Calculated properties

[r2SCAN meta-GGA] SrZnAlF7 (C2/c): ΔE_f = -3.6 eV per atom
[r2SCAN meta-GGA] half-Heusler ScPtSb: volume per atom = 21 Å3/atom
[r2SCAN meta-GGA] HfBe2C2 (P-3m1, trigonal), point defect H_i: binding energy of an extra hydrogen atom to the host lattice = -1.26 eV, ΔV on adding one H atom = 2.2 Å^3, change in total magnetic moment of the cell on adding one H atom = 0.00 μB
[r2SCAN meta-GGA] Y3Ge2Sb (Pmmn): volume per atom = 25 Å3/atom
[r2SCAN+U] MnO2 (Pnma, orthorhombic): density = 4.63 g/cc, formation energy ΔE_cp relative to the most competing phases = 30 meV atom⁻¹ [experimental value: MnO2 (tetragonal, P42/mnm): density 5.08 g/cm³ (298 K)]
[r2SCAN meta-GGA] Hf2ZrNbWC5 (P63mc): density = 11.07 g/cc, formation energy ΔE_cp relative to the most competing phases = 22 meV atom⁻¹, cohesive energy E_c = 7.88 eV per atom
[r2SCAN meta-GGA] Zn2TiGe2O8 (Cmc21, orthorhombic): B_0 = 175 GPa
[an estimate of Ce³⁺'s light (r2SCAN+U ΔSCF and a learned potential's force constants)] Cs4CaH4S (I4/m, tetragonal): Ce(III) luminescence Stokes shift (est.) = 0.44 eV, estimated FWHM of each of the two Ce³⁺ emission bands at 300 K = 313 meV
[r2SCAN meta-GGA] Bi4O9 (R-3m, rhombohedral): B_0 = 89 GPa
[r2SCAN with the RPA's correction] NiAs-type PtBi: RPA-corrected average energy of a set of vacancies = 1.36 eV
[r2SCAN meta-GGA] ordered Hf0.75Ti0.25N (R-3m, rhombohedral): ΔE_f = -1.9 eV per atom
[r2SCAN meta-GGA] ordered Ta0.25Nb0.75N (10-11) (P-6m2, hexagonal): surface formation energy = 3.0 J/m2
[r2SCAN meta-GGA] KSi8As3 (C2/m, monoclinic): ΔE_f = -0.2 eV per atom
[r2SCAN meta-GGA] ZnZr8N4 (100) (I4/m, tetragonal): WF = 3.5 eV
[r2SCAN meta-GGA] Heusler Pd2MnSb: volume per atom = 17 Å3/atom [experimental value: volume 16.48 Å³/atom (diffraction)]
[r2SCAN+rVV10] ordered RhIn0.5Ga0.5 (110) (Fm-3m, cubic): WF = 4.8 eV